Simulation summary

* monoclinic K2Cd2OSe2 [C2/m], +3% biaxial strain in the (010) plane: DFT-r2SCAN lowest optical-branch frequency at the BZ center (negative for an imaginary mode) 58.60 1/cm
* chalcopyrite zinc germanium phosphide: GW (G0W0@r²SCAN) calculated bandgap 1.94 eV [experimental value: band gap 2.0 eV (single crystal, absorption edge and electroreflectance)]
* tetragonal AlBAs2 [P-4m2], -0.75% biaxial strain in the (001) plane: RS-DDH calculated minimum direct band gap 1.190 eV
* rhombohedral RbPtF6 [R-3m]: DFT-r2SCAN (remark: doubtful: the cell's symmetry or starting geometry may have kept it from a lower structure) density of states within about 0.2 eV of the Fermi energy 1.491 states/eV per atom
* hexagonal YTi2Al6 [P6/mmm]: r²SCAN+SOC density of states within about 0.2 eV of the Fermi energy 0.476 states/eV per atom
* cubic Sr6ZrO8 [Fm-3m], +4.5% uniaxial strain along [111], other dimensions held: DFT-r2SCAN strain-induced change in total energy 17.84 meV atom⁻¹, uniaxial stress (tension positive) 7.136 GPa
* hexagonal MgRh6Si4 [P-6m2]: PET-MAD-S 1.6 (machine-learned potential) formation energy from the elements -0.84 eV/atom
* monoclinic ordered Ca2SiSe3.5S0.5 [Pm], +1.6% biaxial strain in the (100) plane: DFT-PBEsol lowest optical-branch frequency at the BZ center (negative for an imaginary mode) 19.65 1/cm, average ε∞ 6.185, polarization-averaged long-wavelength refractive index 2.487
* WAl3 [Pm-3m], on the lattice of TiAl3: HISS+SOC calculated bandgap 0.00 eV
* orthorhombic LiSb3O4Br2 [Amm2]: DFT-PBEsol effective mass of electrons 0.55 m₀
* trigonal ZrPtS2Se2 [P-3m1]: LDA (VWN) calculated bandgap 0.15 eV
* monoclinic NaAsS2 [C2/c]: DFT-HSE06 calculated minimum direct band gap 1.939 eV [experimental value: NaAsS2 (P21/c): band gap 2.23 eV]